monoclinic In6Sn (C2/m, no. 12), (110) surface plane, 9.7 Å slab; r2SCAN; vacuum work function 3.96 eV
FeCoSi4 (C2/m), (100) surface, 12.3 Å film; PBE (remark: doubtful); vacuum work function 4.91 eV
rhombohedral NiPt (R-3m, no. 166), (10-10) surface plane, 4.6 Å slab; LDA; vacuum work function 5.66 eV
orthorhombic Ga3AsBi2 (Imm2, no. 44), (010) surface plane, 6.5 Å slab; PBE; vacuum work function 4.33 eV
rhombohedral TiNbRu4Al2 (R-3m, no. 166), (10-10) surface plane, 6.2 Å slab; PBEsol; vacuum work function 4.30 eV
2H-TaS2, 2D slab, 1-layer; LDA; vacuum work function 6.16 eV; vs observed: TaS2 (P63/mmc): work function = 5.6 eV
TaTe4, (110) film, about 9 Å thick, with Se for the outermost Te; MS2; vacuum work function 4.21 eV
cubic AcH2 (Fm-3m, no. 225), (111) surface plane, 16.9 Å slab; LDA+SOC; vacuum work function 2.64 eV
orthorhombic TaNbAsP (Imm2, no. 44), (010) surface plane, 5.1 Å slab; PBEsol; vacuum work function 4.54 eV
orthorhombic HfTiGe2Si2 (F222, no. 22), (110) surface plane, 6.6 Å slab; PBE; vacuum work function 4.57 eV
ScN, (110)-oriented slab, thickness ~10 Å, Ti replacing the outermost Sc atoms; PBEsol; vacuum work function 3.68 eV
kotulskite (PdTe) (P63/mmc), (11-20) surface, 4.2 Å film; PBE; vacuum work function 4.31 eV
rock-salt YBi, (001) surface plane, 9.5 Å slab; revPBE; vacuum work function 3.69 eV
Al4C2Si (R-3m), (11-20) surface, 8.9 Å film; PBE; vacuum work function 4.06 eV
rhombohedral CoAl (R-3m, no. 166), (11-20) surface plane, 4.1 Å slab; PBE; vacuum work function 4.10 eV
monoclinic ordered W0.5Mo0.5 (C2/m, no. 12), (100) surface plane, 8.9 Å slab; r2SCAN; vacuum work function 4.74 eV
orthorhombic Ir2Co3 (Immm, no. 71), (001) surface plane, 19.4 Å slab; r2SCAN (remark: doubtful); vacuum work function 4.83 eV
FeB-type MnB, (001) surface plane, 4.1 Å slab; r2SCAN (remark: doubtful); vacuum work function 4.64 eV
monoclinic Au5CuSn6 (C2/m, no. 12), (100) surface plane, 13.2 Å slab; r2SCAN; vacuum work function 4.68 eV
monoclinic TaWSi4 (C2/m, no. 12), (100) surface plane, 12.0 Å slab; PBE; vacuum work function 4.37 eV
Ru2GeSi (P21), (100) surface, 14.3 Å film; r2SCAN; vacuum work function 4.60 eV
tetragonal Mn2NiZn (P4/mmm, no. 123), (110) surface plane, 8.3 Å slab; PBE; vacuum work function 4.40 eV
HfSeTe (P3m1), sheet, 1 layer; LDA; vacuum work function 5.06 eV
Ge2S3Se, P substituting for S (site 1 of 3) in a sheet, 16.7% P; r2SCAN (remark: doubtful); vacuum work function 6.01 eV
gamma-TiAl (P4/mmm), (110) surface, 8.0 Å film; PBE; vacuum work function 4.04 eV
SrAlGe, (11-20)-oriented slab, slab thickness of about 11 Å, surface indexed in the ordered cell; r2SCAN; vacuum work function 3.74 eV
AuS, (10-10)-oriented slab, around 10 Å in thickness; PBE; vacuum work function 5.86 eV
orthorhombic FeSbAs (Pmn2_1, no. 31), (100) surface plane, 7.6 Å slab; r2SCAN (remark: doubtful); vacuum work function 4.49 eV
ZrTiSe4 (P2/m), sheet, 1 layer; PBE+D3(BJ) (remark: doubtful); vacuum work function 5.25 eV
ZrPtSi2 (Pmn21), (100) surface, 8.1 Å film; r2SCAN; vacuum work function 4.15 eV
hexagonal La2AgCuSi2 (P-6m2, no. 187), (11-20) surface plane, 6.4 Å slab; RPBE; vacuum work function 3.15 eV
ZrTiSi4 (Amm2), (010) surface, 5.4 Å film; LDA; vacuum work function 4.65 eV